Simulation summary

We ran rVV10 on Li2Ge2Se3 in C2/m (remark: doubtful: it includes the strain energy of another functional's geometry) and found that its heat of formation is -0.61 eV atom⁻¹.
When C4H6 in C2/m is calculated with HISS, the theoretical VBM–CBM gap is 6.62 eV.
We ran SevenNet-0 (machine-learned potential) on Rh5Fe in P4/mmm and found that its compression modulus is 180 GPa.
We ran DFT-r2SCAN on Mg2MoO5 in Cmcm and found that its heat of formation is -2.57 eV atom⁻¹.
We ran DFT-PBEsol on Mn2CuC in R-3m and found that its heat of formation is 0.10 eV atom⁻¹.
When RbIrSbO6 in P312 (shear strain of +5.4% between the [11-20] and [0001] directions) is calculated with DFT-PBEsol (remark: doubtful), the energy difference ΔE with respect to the unstrained lattice is 1.685 meV/atom and the shear stress τ is 0.567 GPa.
We ran DFT-PBEsol on rhombohedral Cr2Se3 (-3% biaxial strain parallel to (0001)) and found that its lattice parameter a is 6.052 angstrom, its c is 17.67 angstrom, its crystallographic density Dx is 6.062 g/cm³, its average nearest-neighbor distance is 2.461 angstrom, its smallest first-neighbour distance of selenium is 2.456 angstrom and its maximum first-shell bond length around selenium is 2.534 angstrom. Measurements on unstrained Cr2Se3 (M (monoclinic, I2/m), C2/m) find a density of 5.84 g/cm³ (X-ray density). Measurements on unstrained Cr2Se3 (R-3) find a = 6.25, c = 17.28 Å (diffraction).
We ran DFT (LDA) on CoNi2Al3 in P4/mmm (remark: doubtful: it includes the strain energy of another functional's geometry) and found that its heat of formation is -0.68 eV atom⁻¹.
When HfPt2S2Se4 in P3m1 (-1.6% biaxial strain parallel to (0001)) is calculated with rev-vdW-DF2, the energy difference ΔE with respect to the unstrained lattice is 5.489 meV/atom and the ⟨σ∥⟩ (tension positive) is -2.553 GPa.
We ran DFT-HSE06 on BAlAs2 in P3m1 and found that its volume per atom is 18.0 Å3/atom.
When CuAl3As2S2 in P-4m2 (in the unit cell of CuAl3As2Se2) is calculated with mBJ, the theoretical VBM–CBM gap is 1.35 eV.
We ran DFT-PBEsol on KNaBeGeCl6 in R3 (+2% biaxial strain parallel to (0001)) and found that its energy difference ΔE with respect to the unstrained lattice is 0.939 meV/atom and its ⟨σ∥⟩ (tension positive) is 0.390 GPa.
When V4CrMn in P4/mmm is calculated with DFT (LDA), the heat of formation is -0.17 eV atom⁻¹.
We ran PET-OMat-S (machine-learned potential) on YAg5Al2 in I4/mmm and found that its lowest Γ-point phonon frequency excluding acoustic modes (imaginary reported as negative) is 14.44 cm^-1.
We ran DFT-r2SCAN on Zr8NiRuGa2 in P422 (remark: doubtful: the average over energy may be far from the value at the Fermi level itself, and can even change the other way) and found that its DOS within ~0.4 eV of EF is 1.146 states/eV per atom.
When IrAsTe in Pca2_1 is calculated with DFT-HSE06, the strong-absorption onset (α = 10 μm⁻¹) is 2.441 eV, the power reflection coefficient at 589 nm is 39.40 %, the RI at 589 nm is 4.371, the extinction coefficient κ (λ = 589 nm) is 0.080, the RI at 193 nm is 2.086 and the extinction coefficient κ (λ = 193 nm) is 2.589.